Compound; Symmetry; System; experimental value; Method; Cell volume per atom [Å³/atom]
monoclinic C4H4As8; P21/c; at 2 GPa; -; rVV10; 16.6
orthorhombic Mn-Co-Al-Ga compound MnCo2Al2Ga2; Fmm2; -; -; DFT-PBEsol; 12.9
GaInPAs; I-4m2; -; -; DFT-r2SCAN; 24.2
MgMnSe2; P-4m2; at 1.5 GPa; -; SevenNet-l3i5 (machine-learned potential); 25.7
P; P42/mnm; -; P (Cmce): volume = 19.03 Å³/atom (293 K, diffraction); r²SCAN+rVV10; 18.7
tetragonal La-Ag-In compound LaAgIn5; P4/mmm; (001) biaxial strain, ε = -0.75%; -; DFT-HSE06; 25.8
monoclinic Pd-Cu-Zn compound PdCuZn4; C2/m; -; -; DFT-PBEsol; 13.3
BaSrMn4O8; P-31m; -; -; PET-OMat-S (machine-learned potential); 15.8
Ag2In3Sn; C2/m; -; -; DFT-r2SCAN; 22.8
tetragonal CsGeN; P4/nmm; -; -; r²SCAN+SOC; 33.6
monoclinic Sn3TiS6Se2; C2; (100) biaxial strain, ε = +1.6%; -; DFT-PBEsol; 23.5
trigonal Al3Ga3N4P2; P3m1; -; -; DFT-PBEsol; 13.5